- GeSi3O8 (C2/m), ε_biax = +1% in the (100) plane: GW (G0W0 from PBEsol) calculated min. direct gap 6.374 eV
- nevskite (BiSe) (P-3m1): PET-MAD-S 1.6+D3(BJ) (machine-learned potential) V/N 30.1 Å^3/atom; vs expt.: BiSe (Fm-3m): volume 26.87 Å³/atom (diffraction)
- TlLuTe2 (I4/mcm): DFT (PBEsol) V/N 32.4 Å^3/atom
- NbBiFeLiO6 (Pm): CHGNet 0.3.0 (machine-learned potential) compression modulus 46 GPa